Compound, Space group, System, Method, Remark, Result, experiment
Mg5ZnSe6, P4/mmm, -, GGA-PBEsol, -, ΔHf -1.11 eV atom⁻¹, -
wurtzite SiGe, P63mc, -, PET-OMat-S (machine-learned potential), -, second-order elastic constant C44 44.24 GPa; Voigt-Reuss-Hill Poisson ratio ν_VRH 0.208; Vickers hardness (empirical model) 7.842 GPa; longitudinal acoustic velocity (polycrystalline average) 6.078 km s⁻¹; polycrystalline shear wave velocity 3.692 km s⁻¹; Debye temperature from elastic constants 433.8 K, -
YPb2TaO6, Amm2, +3% uniaxial strain along [010], GGA-PBE, without LO-TO splitting, highest optical phonon frequency at Γ 776 cm^-1, -
LiGaSe2, R3m, -, GGA-PBEsol, -, atomic volume 22.9 Å^3/atom, LiGaSe2 (Pna21): volume 22.98 Å³/atom (diffraction)
BaGeO3, Amm2, -, MACE-MPA-0 (machine-learned potential), without LO-TO splitting, highest optical phonon frequency at Γ 691 cm^-1, -
Mn2AsCl, P3m1, -, r²SCAN+rVV10, not the ground state, density of states N(E) averaged over approximately EF ± 0.2 eV 0.567 states/eV per atom; ⟨vF⟩ 1.930 10⁵ m/s; spin polarisation near the Fermi level -70.00 %; maximum local spin moment 4.354 μB, -
As3Fe2AlO9, Cmmm, -, GGA-PBEsol, -, calculated band gap 0.00 eV, -
Ba2SnS4, Ama2, -, GGA-PBEsol, -, electron effective mass 0.45 m₀, -
cubic BaTiO3, Pm-3m, (001)-plane biaxial strain: +1.2%, r²SCAN, -, strain energy per atom 3.509 meV per atom; ⟨σ∥⟩ (tension positive) 3.920 GPa, -
alpha-MoB, -, (100)-plane biaxial strain: +3%, PET-OMAD-S (machine-learned potential), -, atomic volume 10.6 Å^3/atom, unstrained MoB (I41/amd): volume 10.23 Å³/atom (diffraction)
Hg2ZnSe3, I-4m2, -, PET-OMat-S+D3(BJ) (machine-learned potential), -, ΔHf -0.31 eV atom⁻¹, -
WO3, Pm-3m, +2% biaxial strain in the (001) plane, GW (G₀W₀@PBEsol), -, calculated band gap 0.88 eV, unstrained WO3 (P21/c): band gap 2.76 eV
Ga3PAs2, Pmm2, +3% biaxial strain in the (100) plane, LDA, -, calculated band gap 0.15 eV, -
BaPbSn2O6, P4/mmm, -, GW (G₀W₀@PBE), -, calculated lowest direct band-gap energy E_dir 3.164 eV, -
SnSi7, P-43m, +0.5% uniaxial strain along [110], GFN1-xTB (tight binding), -, atomic volume 23.0 Å^3/atom, -
ordered Hf0.25Zr0.5Ti0.25O2, P-42m, -, GGA-PBEsol, doubtful, shortest center-to-vertex distance in the Zr coordination polyhedron 2.082 angstrom, -